Compound & Space group & System & Method & Volume [Å³ per atom] & experimental value \\
\hline
Cs2AgYCl6 & Fm-3m & - & PET-OMat-S (machine-learned potential) & 31.9 & - \\
BiYTe3 & R3m, rhombohedral & +1.6% isotropic strain within the (0001) plane & LDA & 32.5 & - \\
MgCdCu2O4 & Pm & - & PBEsol & 12.3 & - \\
Au & Fm-3m & - & optB88-vdW & 17.9 & volume 16.96 Å³/atom (diffraction) \\
CoFe & R-3m & - & SevenNet-0 (machine-learned potential) & 11.3 & CoFe (Pm-3m): volume 11.66 Å³/atom (diffraction) \\
bismuth & Pm-3m, cubic & at 10 GPa & PBE & 30.2 & Bi (R-3m) at ambient pressure: volume 35.38 Å³/atom (diffraction) \\
ordered Hf0.5Ti0.5O2 & P-42_1m, tetragonal & -2.4% isotropic strain within the (110) plane & PET-OMat-S+D3(BJ) (machine-learned potential) & 11.1 & - \\
willemite-II silicon nitride & - & +2% isotropic strain within the (001) plane & vdW-DF-C09 & 9.9 & unstrained Si3N4 (P63/m): volume 10.39 Å³/atom (200 K, diffraction) \\
ordered Ga0.75Al0.25P & Amm2, orthorhombic & at 4.5 GPa & SevenNet-l3i5 (machine-learned potential) & 19.8 & - \\
karrooite (magnesium dititanate) & Cmcm, orthorhombic & - & SevenNet-l3i5 (machine-learned potential) & 11.7 & volume 11.37 Å³/atom (diffraction) \\
Ga4S3Se3 & P2/m & - & PBE+D3(BJ) & 20.5 & - \\
beta-tin nitride & - & -1% isotropic strain within the (11-20) plane & LDA & 15.7 & - \\